DFT (PBEsol) predicts that K2TaVO6 (Fm-3m) has a formation energy of -2.48 eV/atom.

SevenNet-0+D3(BJ) (machine-learned potential) predicts that trigonal Bi₄Sb₂Te₅Se (P3m1, #156) (+3% biaxial strain in the (0001) plane) has a volume of 32.8 Å³/atom.

DFT (PBE) gives tetragonal CeB₂C₂ (P4/mbm, #127) a net magnetic moment of 0.14 μB/atom.

DFT (PBE) predicts that rhombohedral Ta₂Nb₂C₃Si (R3m, #160) has a computed band gap of 0.00 eV.

DFT-LDA gives Ru2CoNi (P-6m2) a volume of 11.6 Å³/atom.

B3LYP predicts that NiWO4 (P2/c) (+2% uniaxial strain along [100]) (remark: not the ground state) has a largest spin moment on one atom of 1.688 μB. Experimentally, unstrained NiWO4 (P2/c) has an ordered moment of 2.25 μB (single crystal, for Ni, single-crystal neutron diffraction).

DFT (PBE) predicts that orthorhombic LiH₂OCl (Cmcm, #63) (+1.5% biaxial strain in the (100) plane) has a lowest optical phonon at the zone centre (negative if imaginary) of 85.36 cm⁻¹.

mBJ predicts that tetragonal BaMgHfZrO₆ (I4̄, #82) has a mean electron effective mass of 1.29 m_e.

DFT (PBEsol) predicts that trigonal MoAlGe (P3₂12, #153) (+2.4% biaxial strain in the (0001) plane, other dimensions held) has a mean distance to the nearest neighbour of 2.632 Å, a shortest distance from Ge to its first shell of neighbours of 2.631 Å and a longest distance from Ge to its first shell of neighbours of 2.850 Å.

DFT (PBE) gives rhombohedral silver iron oxide (R3̄m, #166) (+3% uniaxial strain along [1-100]) a computed band gap of 0.00 eV. In experiments on unstrained AgFeO2 (3-layer polytype, R-3m), the optical gap is 1.82 eV (powder, diffuse reflectance).

DFT (PBE) predicts that a sheet of ZrSe2 (+1.2% uniaxial strain along a shortest lattice vector) has an energy relative to the unstrained cell of 1.115 meV/atom and a uniaxial stress, positive in tension of 0.720 N/m.

DFT-LDA gives trigonal Pt₅SSe₅Te₄ (P3m1, #156) (-3% biaxial strain in the (0001) plane) a density of states within about 0.4 eV of the Fermi level of 0.341 states/eV per atom.